iridium disulphide (IrS₂) (P-3m1) by PBE+D3(BJ) → mean atomic volume 16.8 Å3/atom [expt.: IrS2 (Pnma): volume 16.54 Å³/atom (diffraction)]
Cu2O (Pn-3m), +1.5% biaxial strain in the (001) plane, other dimensions held by BLYP → E_strain 3.809 meV/atom, mean in-plane stress σ∥ (positive = tensile) 2.843 GPa
La₂RuAlO₆ (P4/mmm), at 1.5 GPa by GGA-PBE → DOS near EF (about ±0.2 eV) 0.294 states/eV per atom, spin polarisation near the Fermi level -22.46 %
Th2CeO6 (Immm) by GGA-PBEsol → mean atomic volume 13.9 Å3/atom
TiMoCo₄ (F-43m) by EAM (force field) → mean atomic volume 13.1 Å3/atom
Mn₂Fe₃Co₇ (Fmmm) by MEAM (force field) → mean atomic volume 11.4 Å3/atom
hexagonal dilithium peroxide (P6₃/mmc), -1.5% biaxial strain in the (0001) plane by GGA-PBEsol → mean atomic volume 7.8 Å3/atom [expt.: unstrained LiO (P63/mmc): volume 8.37 Å³/atom (diffraction)]
ordered Si₀.₅Ge₀.₅ (P6₃/mmc) by GGA-PBE → mean atomic volume 18.3 Å3/atom
Nb₂VN₃ (P-3m1) by PET-MAD-S 1.6 (machine-learned potential) → mean atomic volume 10.1 Å3/atom
Ba₃HfTiO₇ (I4mm), on the lattice of Sr3HfTiO7 by PBE0 → calculated bandgap 4.10 eV
Cs2NaAgF6 (Fm-3m) by GGA-PBEsol (remark: without LO-TO splitting) → top zone-centre optical mode 426 1/cm
rutile tin(IV) oxide (P4₂/mnm) by GGA-PBEsol → mean atomic volume 12.1 Å3/atom [expt.: volume 11.92 Å³/atom (diffraction)]